Simulation summary

| Compound | Space group | System | Method | Result | experiment |
|---|---|---|---|---|---|
| C$_{11}$H$_{11}$NOS$_2$ | P$\bar{1}$ | - | r2SCAN+rVV10 | bulk over shear modulus 2.21; longitudinal sound speed 3.67 km/s; transverse sound speed 1.95 km/s; mean sound speed 2.18 km/s; Debye temperature 300 K; minimum lattice thermal conductivity 0.90 W/(m K) | - |
| Rh$_4$SrAs$_2$ | P4$_2$/mnm | - | r2SCAN meta-GGA | width of hyperbolic range 0.00 eV; mean interband ε2 from 800 to 2500 nm 36 | - |
| AuAg$_2$PdBa$_8$ | P2/m | - | r2SCAN meta-GGA | field gradient Vzz (Pd) 1.10 ×10²¹ V/m²; field gradient's asymmetry (Pd) 0.95; quadrupole coupling size (Pd) 17.5 MHz; highest NQR line (Pd) 4.66 MHz; field gradient Vzz (Ag) -1.66 ×10²¹ V/m²; field gradient's asymmetry (Ag) 0.98 | - |
| VBe$_2$BaF$_8$ | R$\bar{3}$ | - | r2SCAN+U shifted to the HSE06 gap | refractive index at long wavelengths 1.48; electronic permittivity 2.19; refractive index at 589 nm 1.49; birefringence at long wavelengths 0.005; birefringence at 589 nm 0.005; Abbe number 100 | - |
| IrBiCl$_6$ | C2 | - | r2SCAN+rVV10 | electron effective mass 1.80 electron masses | - |
| Zr6RuIn | R-3 | - | r2SCAN meta-GGA | electrons per atom (filled shells, In 5p) 2.5; band centre from the Fermi level (filled shells, In 5p) -2.27 eV | - |
| InTe | P$\bar{6}$m2 | - | r2SCAN+rVV10 shifted to the HSE06 gap | computed onset above band gap 0.26 eV; onset of direct absorption at 10 per μm 2.69 eV; direct absorption at 589 nm 2.5 per μm; efficiency of an ideal solar cell 0.5 μm thick by direct absorption 24.0 % | - |
| Nb$_2$CaLi$_2$O$_7$ | Imm2 | - | r2SCAN meta-GGA | nearest neighbours (Nb–O) 1.87 Å; nearest neighbours (Li–O) 2.05 Å; nearest neighbours (Ca–O) 2.43 Å | - |
| Au$_8$Nb | I4/mmm | - | r2SCAN meta-GGA | states at the Fermi level per eV per atom of its element (Nb 4d) 2.30; states at the Fermi level per eV per atom of its element (Au 5d) 0.15 | - |
| C24H26N4Ni2O16 | P-1 | - | r2SCAN+rVV10 | mean Bader basin volume (N) 11.6 Å³; mean Bader basin volume (H) 3.9 Å³; mean Bader basin volume (Ni) 9.6 Å³; mean Bader basin volume (C) 9.5 Å³; mean Bader basin volume (O) 17.0 Å³ | - |
| La5Rh2Sn | I4/mcm | - | r2SCAN meta-GGA | states at Fermi level with spin-orbit coupling 0.83 per eV per atom | - |
| Tl2TeI2Cl4 | I4/m | - | r2SCAN+rVV10 | electron density of states mass 2.6 m_e; effective density of conduction states at 300 K 1e+20 per cm³; distance to the next conduction band 0.90 eV; hole mass 1.3 m_e; hole density of states mass 1.3 m_e; effective density of valence states at 300 K 3.6e+19 per cm³ | - |
| GaCrIr$_2$ | I4/mmm | - | r2SCAN meta-GGA | computed band gap with spin-orbit coupling 0.00 eV | - |
| Zn$_3$Pd$_2$Ca$_2$ | C2/m | - | r2SCAN meta-GGA | shear modulus 24.7 GPa; Young's modulus 65.2 GPa; Poisson ratio 0.32; density 5.92 g/cm³; hydrostatic bulk modulus 53.8 GPa; universal anisotropy index 1.5 | - |
| LiMo$_3$O$_{16}$P$_3$ | P$\bar{1}$ | - | r2SCAN+U | mean Bader basin volume (Li) 4.0 Å³; mean Bader basin volume (Mo) 9.9 Å³; mean Bader basin volume (P) 2.7 Å³; mean Bader basin volume (O) 15.6 Å³ | - |
| Ag$_2$RuLa$_8$ | C2/m | 99Ru Mössbauer spectrum | r2SCAN meta-GGA | isomer shift against Ru metal (Ru) 0.18 mm/s; quadrupole coupling (Ru) 1.14 mm/s; field gradient Vzz (Ru) 14.7 ×10²¹ V/m²; field gradient's asymmetry (Ru) 0.77 | - |
| RuScB$_4$ | Pbam | - | r2SCAN meta-GGA | interband ε2 (0.5 eV) 39; interband ε2 (0.75 eV) 30; interband ε2 (1 eV) 24; interband ε2 (1.25 eV) 20; interband ε2 (1.5 eV) 16; interband ε2 (2 eV) 15 | - |
| Y5Pd2Al4 | Pbam | - | r2SCAN meta-GGA | field gradient Vzz (Pd) 15.7 ×10²¹ V/m²; field gradient's asymmetry (Pd) 0.66; quadrupole coupling size (Pd) 250 MHz; highest NQR line (Pd) 70.1 MHz | - |
| C$_{34}$H$_{20}$F$_4$O$_2$ | P$\bar{1}$ | - | r2SCAN+rVV10 | volume 9.6 Å³ per atom | volume = 10.09 Å³/atom (93 K, diffraction) |
| K2TiW3O12 | R-3m | - | r2SCAN meta-GGA | nearest neighbours (W–O) 1.87 Å; nearest neighbours (Ti–O) 1.94 Å; nearest neighbours (K–O) 2.99 Å | - |
| ZnRh$_3$Ca$_2$Ge$_4$ | P$\bar{4}$m2 | - | r2SCAN meta-GGA | unscreened plasma energy of free electrons 4.62 eV; least unscreened plasma energy over polarisations 3.39 eV; lowest plasmon 14.98 eV; plasmonic quality −ε1/ε2 at 633 nm 0.91; sunlight absorbed by an opaque piece 33 %; daylight through a 10 nm film 42 % | - |
| VSe$_2$ | R$\bar{3}$m | - | r2SCAN+rVV10 | plasma frequency 1.61 eV; rms Fermi velocity 2.19 ×10⁵ m/s; resistivity times mean free path 65.2 ×10⁻¹⁶ Ω m²; lowest plasma frequency 0.26 eV; highest plasma frequency 1.96 eV; resistivity times mean free path along best axis 44.5 ×10⁻¹⁶ Ω m² | - |
| AgTi$_5$Sb$_3$ | P6$_3$/mcm | - | r2SCAN meta-GGA | electrons per atom (filled shells, Sb 5p) 3.8; band centre from the Fermi level (filled shells, Sb 5p) -3.95 eV | - |
| C$_{13}$H$_8$Br$_2$ClN$_3$O$_2$ | P$\bar{1}$ | - | r2SCAN+rVV10 | nearest neighbours (C–Cl) 1.73 Å; nearest neighbours (C–Br) 1.89 Å | - |
| PuCrPbO$_6$ | P$\bar{3}$1c | - | r2SCAN meta-GGA | energy above hull 222 meV/atom; cohesive energy 5.10 eV/atom; density 7.69 g/cm³; formation energy with spin-orbit coupling -2.174 eV/atom | - |
| CuNa$_2$Sb$_2$ | C2/m | - | r2SCAN+rVV10 | permittivity at 633 nm (ε1) 6.5; permittivity at 633 nm (ε2) 11 | - |
| CoFr$_3$Br$_5$ | I4/mcm | - | r2SCAN+U+rVV10 shifted to the HSE06 gap | onset of direct absorption at 1 per μm 4.14 eV; computed onset above band gap 0.08 eV; onset of direct absorption at 10 per μm 5.11 eV; direct absorption at 589 nm 0.00 per μm; efficiency of an ideal solar cell 0.5 μm thick by direct absorption 0.0 % | - |
| AuPd$_2$Ni$_3$Se$_8$ | R3m | - | HSE06 hybrid DFT | computed band gap 0.00 eV | - |
| InAu$_2$Ho | Fm$\bar{3}$m | - | r2SCAN meta-GGA | reflectance (450 nm) 54 %; reflectance (550 nm) 77 %; reflectance (633 nm) 81 %; reflectance (650 nm) 82 % | - |
| AuCu$_2$RbS$_2$ | C2/m | - | r2SCAN+rVV10 shifted to the HSE06 gap | refractive index at 589 nm (nearly perpendicular to the ab plane) 2.24; refractive index at 589 nm (along b) 2.66; refractive index at 589 nm (at 7° from a) 2.88 | - |
| BaO$_2$ | Pnma | - | r2SCAN meta-GGA | bulk over shear modulus 1.81; longitudinal sound speed 4.53 km/s; transverse sound speed 2.55 km/s; mean sound speed 2.84 km/s; Debye temperature 331 K; minimum lattice thermal conductivity 0.82 W/(m K) | - |
| Al$_2$Au$_5$ | C2/c | - | r2SCAN meta-GGA | absorption of a small sphere in water (400 to 700 nm) 18 μm²/μm³; absorption of a small sphere in water (700 to 1350 nm) 2.6 μm²/μm³ | - |